Computed values

Crystal  Symmetry  Case  Method  Remark  Result  lab value
GeS2  I-42d  +3% uniaxial deformation along [110]  PET-OMat-S (machine-learned potential)  -  total energy per atom referenced to zero strain 1.210 meV atom⁻¹; applied uniaxial stress (σ > 0 for tension) 0.504 GPa  -
Ta2NbGe3Si3  C2  +0.5% uniaxial deformation along [100]  PBEsol  -  density of states N(E) averaged over approximately EF ± 0.2 eV 0.368 states/eV per atom; total energy per atom referenced to zero strain 0.333 meV atom⁻¹; applied uniaxial stress (σ > 0 for tension) 1.522 GPa  -
Ca2TiNbO6  P4/mmm  -  SevenNet-l3i5 (machine-learned potential)  without LO-TO splitting  ω_max(Γ) 639 cm-1  -
MgSnSb2  R3m  -  LDA  -  density of states N(E) averaged over approximately EF ± 0.2 eV 0.165 states/eV per atom; avg. Fermi velocity vF 3.757 10⁵ m/s  -
LaIn2N3  P-3m1  -  r2SCAN+rVV10+SOC  without LO-TO splitting  ω_max(Γ) 546 cm-1  -
Sr2BiTaO6  P2_1/c  -  r2SCAN  -  volume per atom 14.9 Å^3/atom  -
tetradymite-type Sb2SeTe2  R-3m  -  rev-vdW-DF2  -  E_f -0.19 eV/atom  -
InGa5N6  P31m  +2% (10-10) biaxial strain, out-of-plane dimension fixed  PBEsol  -  me* 0.12 mₑ  -
ordered Mg0.5Zn0.5Se  Cm  -  GLLB-SC  -  reciprocal of the direction-averaged inverse hole effective mass 0.465 mₑ  -
GaB7N8  Imm2  at 1 GPa  r2SCAN+D4  -  volume per atom 9.5 Å^3/atom  -
Fe4CdB4Pb  Cmmm  at 4 GPa  PBE  -  maximum distance from B to its first-shell neighbors 1.779 angstrom; volumetric change -3.042 %  -
LiF  Fm-3m  at 2.5 GPa  PBE0@PBE  -  computed E_gap 12.76 eV  LiF (rock salt, Fm-3m) at ambient pressure: band gap = 13.7 eV (mostly low-temperature values)
ordered Ge0.75Si1.25C  Pm  biaxial ε∥ = -1.2%, (100) plane  r2SCAN  -  volume per atom 13.4 Å^3/atom  -
ZrSSe  P3m1  -  r2SCAN+rVV10  doubtful: it includes the strain energy of another functional's geometry  E_f -1.71 eV/atom  -
Sr2HfTiO6  C2/m  -  MS2  -  volume per atom 12.8 Å^3/atom  -
Bi4NO4I  C2/m  -  PBEsol  -  computed E_gap 0.32 eV  -
Cu  Fm-3m  -  MEAM (force field)  -  compression modulus 142 GPa  bulk modulus = 140 GPa (293 K, soft)
VMo2S3Se3  P3m1  at the lattice parameters of NbMo2S3Se3  optB88-vdW  -  computed E_gap 0.00 eV  -
KCr3Mn4O12  Im-3  -  PBE+U  -  computed E_CBM − E_VBM over the mesh k-points only (may exceed the true Eg, taken as 0 if below 0.1 eV) 0.00 eV  -
B1 AlN  -  [111] axis strained by +2%, remaining dimensions unchanged  PBEsol  -  lowest q = 0 optical phonon frequency ν_opt (minus sign if imaginary) 436.1 cm-1  -
FePO4  Cmcm  -  HSE06  not the ground state  maximum local spin moment 4.279 Bohr magnetons  FePO4 (Pnma): ordered moment = 4.15 μB (for Fe, at 2 K, by neutron diffraction, on a powder)
AuSn3  Fm-3m  -  PET-OMAD-S (machine-learned potential)  -  lowest q = 0 optical phonon frequency ν_opt (minus sign if imaginary) 47.53 cm-1  -
MnPtGe  P6_3/mmc  FM state  PBE  -  computed E_gap 0.00 eV  -
CsCl-type LiHg  Pm-3m  -1.5% uniaxial strain along [110]  PBEsol  -  crystal density 9.859 g/cm^3; average nearest-neighbor distance 2.825 angstrom; shortest Li–neighbor distance in the first coordination shell 2.825 angstrom; maximum distance from Li to its first-shell neighbors 2.839 angstrom; mean transverse strain ε_trans 0.594 %  -
GaIn6P7  R3m  biaxial ε∥ = -2.4%, (0001) plane  PBE0  -  computed lowest direct bandgap 2.091 eV  -
NaCl-type AgCl  -  -  PBE+D3(BJ)  -  computed lowest direct bandgap 3.193 eV  smallest direct gap = 5.15 eV (single crystal, direct transition at zone centre)
Nb2TiWO8  Cm  at 9 GPa  PBEsol  -  volume per atom 11.9 Å^3/atom  -
CrPO5  P4/n  on the lattice of MoPO5  vdW-DF-cx  -  me* 1.90 mₑ  -
3C-SiC  -  biaxial ε∥ = +1.5%, (001) plane  r2SCAN  without LO-TO splitting  ω_max(Γ) 778 cm-1  unstrained SiC (3C (zinc blende), F-43m): highest zone-centre phonon = 797.5 cm⁻¹ (292 K, FTIR reflectance)
SnGe2S3  Cm  -  PET-OMAD-S (machine-learned potential)  -  compression modulus 41 GPa  -
ordered Ge0.25Si0.75  P3m1  at the lattice parameters of SnSi3  PET-MAD-S 1.6 (machine-learned potential)  without LO-TO splitting  ω_max(Γ) 434 cm-1  Ge0.25Si0.75 (diamond-type random alloy, Fd-3m): highest zone-centre phonon = 502 cm⁻¹ (film, 300 K, Raman scattering)
ordered Sn0.5Si0.5O2  P-42_1m  at the lattice parameters of SnGeO4  PBEsol  -  compression modulus 138 GPa  -